When FeCo3 [No. 12] is calculated with PET-OMat-S (machine-learned potential), the formation enthalpy is 0.02 eV per atom. In experiments on unstrained LaCo5 (P6/mmm), the volume is 14.96 Å³/atom (diffraction). We ran SevenNet-l3i5 (machine-learned potential) on CaCu5-type LaCo5 [P6/mmm] (-2% biaxial strain in the (0001) plane) and found that its atomic volume is 14.2 A^3/atom. When LaSi2TaO8 [No. 119] is calculated with revTPSS (remark: doubtful), the me* is 2.27 m_e. We ran PET-OMAD-S (machine-learned potential) on InGa5P6 [No. 156] and found that its VRH shear modulus G is 40.09 GPa, its Hill Young's modulus EH is 102.0 GPa, its elastic tensor component C11 is 130.4 GPa, its elastic tensor component C12 is 53.14 GPa, its elastic tensor component C13 is 36.30 GPa and its elastic tensor component C33 is 160.6 GPa. Measurements on CoFe (phase not stated) at ambient pressure find a band gap of 0 eV (metallic, no gap). We ran PBE+D2 on B2 CoFe [No. 221] (at 7.5 GPa) and found that its calculated band-gap energy is 0.00 eV. We ran DFT (r2SCAN) on SnWO5 [Pmc21] (+1% uniaxial strain along [001]) (remark: without LO-TO splitting) and found that its highest phonon wavenumber at q = 0 (without LO–TO splitting) is 1035 cm⁻¹. We ran DFT (PBEsol) on Hf2SnGeO8 [No. 71] ([100] axis strained uniaxially by -2.4%) and found that its strain energy is 8.096 meV per atom and its stress along the uniaxial loading direction (positive for tension) is -9.251 GPa. When TiIr3O8 [No. 10] ([001] axis strained uniaxially by +2%) is calculated with DFT (r2SCAN), the calculated band-gap energy is 0.00 eV. When ordered Mg0.5Zn0.5O [No. 12] (uniaxial strain ∥ [100]: -3.6%, transverse dimensions constant) is calculated with rigid-ion Morse (force field), the strain energy is 12.99 meV per atom and the stress along the uniaxial loading direction (positive for tension) is -12.71 GPa. When ScTlS2 [No. 194] (biaxial ε∥ = +1.2%, (10-10) plane) is calculated with DFT (PBE), the εs is 35.3. When CoMn3B2 [No. 42] is calculated with MACE-MPA-0 (machine-learned potential) (remark: without LO-TO splitting), the highest phonon wavenumber at q = 0 (without LO–TO splitting) is 468 cm⁻¹. When NbMoSe4 [No. 187] is calculated with GFN1-xTB (tight binding), the density of states N(E) averaged over approximately EF ± 0.2 eV is 0.807 states/eV per atom. We ran PBE+D3(BJ) on InVP2Br2 [No. 187] (biaxial ε∥ = +0.5%, (0001) plane) and found that its calculated band-gap energy is 0.00 eV. When Ge5SiN8 [I-4] (-3% biaxial strain in the (100) plane) is calculated with optB88-vdW, the calculated band-gap energy is 2.44 eV. When lithium niobite (LiNbO2) (+3% (0001) biaxial strain, out-of-plane dimension fixed) is calculated with MACE-MPA-0 (machine-learned potential), the strain energy is 26.20 meV per atom and the average in-plane normal stress (+ tensile, − compressive) is 13.19 GPa. We ran DFT (PBE) on Tm5Ni6In11 [No. 65] and found that its atomic volume is 20.4 A^3/atom.